formula & symmetry & case & theory & remark & result & observed \\
\hline
MgAgZn2Se4 & Ama2, no. 40 & - & PBEsol & - & energy of formation -0.57 eV/atom & - \\
Ca3Sc3Sn2TaO14 & P321 & at 6 GPa & PBEsol & - & volume 13.1 Å³/atom & - \\
SrMg2Au2Sn2 & R-3m & - & PET-MAD-S 1.6 (machine-learned potential) & without LO-TO splitting & top optical phonon 252 cm-1 & - \\
Mn5Pd & P-62m, no. 189 & - & OFR2 & - & volume 11.0 Å³/atom & - \\
hafnium diselenide (HfSe2) & Pnma, no. 62 & - & WC & doubtful: the gap is so narrow that the bands may be crossed or inverted & computed smallest direct gap 0.122 eV & HfSe2 (1T, P-3m1): smallest direct gap = 2.02 eV (reflectivity) \\
Li3MgCd4 & P-4m2, no. 115 & - & PBEsol & - & volume 18.5 Å³/atom & - \\
MoCoGe & Pnma, no. 62 & at 6 GPa & PBEsol & - & volume 12.7 Å³/atom & - \\
manganese(II) oxide (MnO) & R-3m, no. 166 & (0001) in-plane biaxial strain of -2.4% & PBEsol & doubtful & strain normal to the (0001) plane 2.833 % & - \\
Sc4RuIr & I422, no. 97 & at 4 GPa & r2SCAN+SOC & - & volume 19.3 Å³/atom & - \\
Ta2Nb7 & C2/m, no. 12 & at 8 GPa & r2SCAN & doubtful: the k-mesh, or the interpolation on it, may be too coarse & lattice constant a 13.53 Å; lattice constant b 4.603 Å; lattice constant c 5.365 Å & - \\
Sc2MnZrO6 & R3, no. 146 & - & r2SCANh & - & net moment 0.50 μB/atom & - \\
LaNi2S4 & I41/a, no. 88 & ferromagnetic & TASK & - & net moment 0.14 μB/atom & - \\
BaPb2Ag3O6 & C2/m, no. 12 & - & r2SCAN & - & mean distance from the Pb site to its 8 nearest neighbours 2.810 Å & - \\
GaAlSe3 & Cmc21, no. 36 & +2% [001] uniaxial strain & r2SCAN+D3(BJ) & - & longest distance from Se to its first shell of neighbours 2.752 Å; mean transverse strain -0.253 % & - \\
BaSr5ZrO8 & Immm & - & HSE06+BSE & - & refractive index at 589 nm with excitons 1.984 & - \\
KPbCoH6 & Cm, no. 8 & - & HSE06 & doubtful & mean electron mass 0.86 m_e & - \\